Calculated properties

When Sr2ZnN2 (I4/mmm) is measured, the volume is 19.24 Å³/atom (diffraction).
Q: What does r2SCAN meta-GGA give for Sr2ZnN2 (space group Fmmm, orthorhombic)?
A: The volume is 19.1 Å³ per atom.

Task: estimate the MS2 result for ZrWN2 (space group P-6).
Answer: volume 11.6 Å³ per atom

Q: What does PET-MAD-S 1.6 (machine-learned potential) give for ordered In0.4Al0.4Ga0.2As (space group C2, monoclinic)?
A: The volume is 24.9 Å³ per atom.

In the lab, MgS (Fm-3m) shows a volume of 17.61 Å³/atom (diffraction).
Q: What does DFT (PBEsol) give for rock-salt MgS (space group Fm-3m, cubic)?
A: The volume is 17.4 Å³ per atom.